First-principles data

the Se4 Ti5(001) surface in No. 87 (3.4 Å film) was studied in PBEsol, where its conduction band minimum below the vacuum level equals 3.77 eV.
the Mg1 Pd2 Sr1(112̄0) surface in No. 166 (4.5 Å film) was studied in HSE03 (remark: doubtful: it includes the strain energy of another functional's geometry), where its γ_surf equals 0.87 J/m^2.
the Mg1 Se4 Te2 Zn5(101̄0) surface in No. 157 (6.2 Å film) was studied in r2SCAN, where its γ_surf equals 0.33 J/m^2.
Within r2SCAN, a neutral Va(Ga) center in Ga1 Rh2 V1 in No. 123 (32-atom cell, from the pure elements) is found to have an energy of formation of 1.94 eV.
Within HSE06, the Au1 Cu1 In4(101) surface in No. 123 (14.8 Å film) is found to have a vacuum work function of 4.03 eV.
A Hg(B) center (site 4 of 4) in B3 Si1 in No. 12 (1 in 48) was studied in PET-OMat-S (machine-learned potential), where its substitution energy E_sub equals 5.73 eV.
Within AM05, an Ag(Sn) center in K2NiF4-type Ba₂SnO₄ (1 in 5) is found to have a net magnetic moment of the simulation cell (spin only) of 1 μ_B and a maximum spin magnetic moment on a single atom of 0.277 μ_B.
Within HISS, Na substituting for Sr in Sr2Mg4SnGe3 in C222 (1 in 6) is found to have a density of electronic states g(E) within roughly 0.4 eV on either side of the Fermi level of 0.197 states/eV per atom.
Within SOGGA, Co1 P1 Te1 in No. 61 is found to have a ΔEf of -0.45 eV per atom.
Within HSE06, ordered Hf₀.₇₅Ti₀.₂₅Se₂ in No. 1 is found to have a theoretical density of 7.659 g/cm³, an average distance from each atom to its closest neighbor of 2.595 angstrom, a unit cell dimension a of 6.287 angstrom, a unit-cell edge length b of 6.367 angstrom, a c of 6.582 angstrom and an avg. distance from Hf to its 7 NNs of 2.723 angstrom.
A neutral V(Ga) center in Ga1 Ge3 Ti2 in No. 38 (54-atom cell, from the pure elements) was studied in r2SCAN, where its energy of formation equals 1.25 eV.
A neutral Si(Ge) center in Ca1 Ge1 Ir2 Si1 in No. 107 (25-atom cell, from the pure elements) was studied in MS1 (remark: doubtful: it includes the strain energy of another functional's geometry), where its energy of formation equals -0.29 eV.
Within HSE06, the (110) surface of YAuAgIn in F-43m (9.7 Å film) is found to have a calculated energy band gap of 0.00 eV.
The (11-20) surface of MgBeZn2Te4 in P3m1 (8.5 Å film) was studied in HSE06, where its ionisation energy equals 5.96 eV.
A Sb(Si) center (4-fold site) in Ir1 Ni1 Si4 in No. 166 (1 in 16) was studied in r2SCAN, where its substitution energy E_sub equals 1.83 eV.
Within GAM, wolframite-type NiMoO₄ in No. 13 (remark: not the ground state) is found to have a calculated largest eigenvalue gap in the neighborhood of the Fermi level of 0.313 eV and a calculated energy of the lowest unoccupied state relative to the highest occupied state of 0.313 eV. As measured, it has a band gap of 1.7 eV (polycrystal, 295 K, optical reflectance edge).